DFT results

hexagonal Nd2Au2GaBi (space group P-6m2, hexagonal)
functional: DFT-PBEsol
remark: doubtful
D(E_F): 3.000 states/eV per atom

cubic NbC (space group Fm-3m, cubic), same cell size and shape as ZrC
functional: DFT-PBE
D(E_F): 0.454 states/eV per atom
mean magnitude of the group velocity on the Fermi surface: 6.943 10⁵ m/s

tetragonal Mg4CuO5 (space group I4/m, tetragonal)
functional: PBE+D3(BJ)
D(E_F): 0.559 states/eV per atom
highest spin magnetic moment among all atomic sites: 0.438 μB

orthorhombic WTiO4 (space group Cmmm, orthorhombic), +2% (010) biaxial strain
functional: DFT-r2SCAN
D(E_F): 0.670 states/eV per atom

trigonal TaNbC (space group P3m1, trigonal), +3% (11-20) biaxial strain
functional: DFT-PBEsol
D(E_F): 0.231 states/eV per atom
strain-induced change in total energy: 36.31 meV/atom
direction-averaged in-plane stress σ_ip (positive for tension): 13.85 GPa

orthorhombic Ta2NbSi6 (space group C222, orthorhombic), -0.5% (001) biaxial strain
functional: DFT (LDA)
D(E_F): 0.365 states/eV per atom

Al2PBi (space group R-3m), +2.4% biaxial strain in the (0001) plane, other dimensions held
functional: DFT-PBE
D(E_F): 0.426 states/eV per atom
mean magnitude of the group velocity on the Fermi surface: 9.347 10⁵ m/s

cubic CoPdZnIn (space group F-43m, cubic), at 4 gigapascals
functional: DFT-PBE
D(E_F): 0.934 states/eV per atom
mean magnitude of the group velocity on the Fermi surface: 3.343 10⁵ m/s
spin polarization near the Fermi level: -55.57 %
highest spin magnetic moment among all atomic sites: 1.069 μB

Ta5Nb (space group P2/m), -1.2% uniaxial strain along [001]
functional: revPBE
D(E_F): 1.237 states/eV per atom

cubic VN (space group Fm-3m, cubic)
functional: RPBE
D(E_F): 0.949 states/eV per atom
mean magnitude of the group velocity on the Fermi surface: 4.165 10⁵ m/s

hexagonal Ta3Pt3Ge2Si (space group P-6, hexagonal), same cell size and shape as Ta3Co3Ge2Si
functional: DFT-r2SCAN
D(E_F): 0.609 states/eV per atom

tetragonal Ba2TiNbO6 (space group P4/mmm, tetragonal), +1% [100] uniaxial strain
functional: DFT-PBE
D(E_F): 0.217 states/eV per atom
strain-induced change in total energy: 0.951 meV/atom
uniaxial stress (+ tensile, − compressive): 2.393 GPa

trigonal WTaS2Se2 (space group P3m1, trigonal)
functional: vdW-DF2
D(E_F): 0.480 states/eV per atom

In2Ga2Sb3P (space group R3m), +2% biaxial strain in the (0001) plane, other dimensions held
functional: PBE+D3
D(E_F): 0.113 states/eV per atom
strain-induced change in total energy: 7.864 meV/atom
direction-averaged in-plane stress σ_ip (positive for tension): 1.976 GPa

orthorhombic AuHgPb8 (space group C222, orthorhombic), same cell size and shape as AuHgSn8
functional: AM05
remark: doubtful
D(E_F): 0.283 states/eV per atom

trigonal VTaMoC3 (space group P3m1, trigonal)
functional: DFT-PBE
D(E_F): 0.519 states/eV per atom

fcc Co
functional: optB86b-vdW
D(E_F): 1.215 states/eV per atom
mean magnitude of the group velocity on the Fermi surface: 3.673 10⁵ m/s
spin polarization near the Fermi level: -76.27 %
G_VRH: 108.7 GPa
E_Hill: 281.4 GPa
elastic modulus C11: 313.5 GPa
experimental value: Young's modulus = 199.7 GPa (β (fcc), 298 K), C11 = 225 GPa (298 K); Co (P63/mmc): shear modulus = 78.5 GPa (298 K)

LiAg3 (space group P63/mmc), +2% biaxial strain in the (0001) plane
functional: PBE+D3(BJ)-ATM
D(E_F): 0.308 states/eV per atom
strain-induced change in total energy: 4.906 meV/atom
direction-averaged in-plane stress σ_ip (positive for tension): 2.403 GPa

hexagonal TiMo3N4 (space group P-6m2, hexagonal)
functional: DFT-r2SCAN
D(E_F): 0.440 states/eV per atom

monoclinic Fe3Co2Ni2 (space group Cm, monoclinic), +1.5% (010) biaxial strain
functional: DFT-PBEsol
D(E_F): 1.100 states/eV per atom
spin polarization near the Fermi level: -68.60 %
highest spin magnetic moment among all atomic sites: 2.618 μB
strain-induced change in total energy: 5.927 meV/atom
direction-averaged in-plane stress σ_ip (positive for tension): 5.477 GPa

rhombohedral V2CO (space group R-3m, rhombohedral), at 1.5 gigapascals
functional: DFT-PBE
D(E_F): 0.509 states/eV per atom
mean magnitude of the group velocity on the Fermi surface: 4.258 10⁵ m/s

CdIn (space group Pm-3m)
functional: DFT-PBE
D(E_F): 0.473 states/eV per atom
mean magnitude of the group velocity on the Fermi surface: 13.38 10⁵ m/s
energy relative to the Cmmm phase: 21.94 meV/atom

D019 MgCd3
functional: DFT-PBEsol
D(E_F): 0.315 states/eV per atom

cubic SiTi (space group Fm-3m, cubic), -1% (001) biaxial strain
functional: DFT-PBE
D(E_F): 0.275 states/eV per atom
mean magnitude of the group velocity on the Fermi surface: 3.157 10⁵ m/s
strain-induced change in total energy: 3.706 meV/atom
direction-averaged in-plane stress σ_ip (positive for tension): -3.043 GPa

simple cubic Ge (space group Pm-3m, cubic)
functional: optB88-vdW
D(E_F): 0.509 states/eV per atom
elastic modulus C44: 11.01 GPa

cubic PbRuO3 (space group Pm-3m, cubic), at 10 gigapascals
functional: DFT-PBEsol
D(E_F): 0.604 states/eV per atom
spin polarization near the Fermi level: -3.08 %
highest spin magnetic moment among all atomic sites: 0.506 μB

Gd3CeO4 (space group Amm2)
functional: DFT-PBE
D(E_F): 0.869 states/eV per atom
spin polarization near the Fermi level: -19.52 %
highest spin magnetic moment among all atomic sites: 6.832 μB

TiZrGe2 (space group Amm2), on the lattice of TiTaGe2
functional: r²SCAN+rVV10
D(E_F): 0.719 states/eV per atom
mean magnitude of the group velocity on the Fermi surface: 4.111 10⁵ m/s

hexagonal TaNbC2 (space group P-6m2, hexagonal)
functional: AM05
D(E_F): 0.797 states/eV per atom
mean magnitude of the group velocity on the Fermi surface: 3.738 10⁵ m/s

AgAl (space group Pmmn)
functional: DFT-PBEsol
D(E_F): 0.230 states/eV per atom

orthorhombic Pt2GeSi (space group Pmn2_1, orthorhombic), +1% (010) biaxial strain
functional: r²SCAN+SOC
D(E_F): 0.222 states/eV per atom

dhcp Al
functional: DFT-r2SCAN
remark: doubtful
D(E_F): 0.356 states/eV per atom
mean magnitude of the group velocity on the Fermi surface: 12.37 10⁵ m/s